crystal, space group, theory, incompressibility [GPa], experimental value
Se, "P3_121, No. 152", AM05, 16, "bulk modulus = 9.1 GPa (hexagonal, 298 K)"
BaPbHf2O6, "Pmm2, No. 25", PBEsol, 161, -
fluorite-type LaH2, "Fm-3m, No. 225", r²SCAN, 65, "bulk modulus = 66.7 GPa (at room temperature, by high-pressure x-ray diffraction)"
NaTlIn2C2, P-6m2, PBEsol, 51, -
ZnHgSTe, "R3m, No. 160", MACE-MPA-0 (machine-learned potential), 45, -
SnSi4C5, "Cm, No. 8", GFN1-xTB (tight binding), 195, -
Cd2AsH, P4/mmm, r²SCAN, 68, -
ScSbSe2Te, "R3m, No. 160", PBE+D3(BJ), 38, -
Hf4ZrN5, "R-3m, No. 166", PET-OMAD-S (machine-learned potential), 259, -
Al2PAs, "R3m, No. 160", SevenNet-l3i5+D3(BJ) (machine-learned potential), 87, -
Sn2Si4C3Ge3, "Cm, No. 8", PET-OMat-S (machine-learned potential), 95, -
cubic perovskite SrFeO3, Pm-3m, PBE, 149, bulk modulus = 146 GPa
TaAs, I41md, SevenNet-0 (machine-learned potential), 161, -
Ca2ZrTeO6, "C2/m, No. 12", SevenNet-l3i5 (machine-learned potential), 137, -
Cd4Hg2SSe5, "P3m1, No. 156", PET-OMAD-S (machine-learned potential), 52, -
Rh3Ge, "Pm-3m, No. 221", PBE, 214, -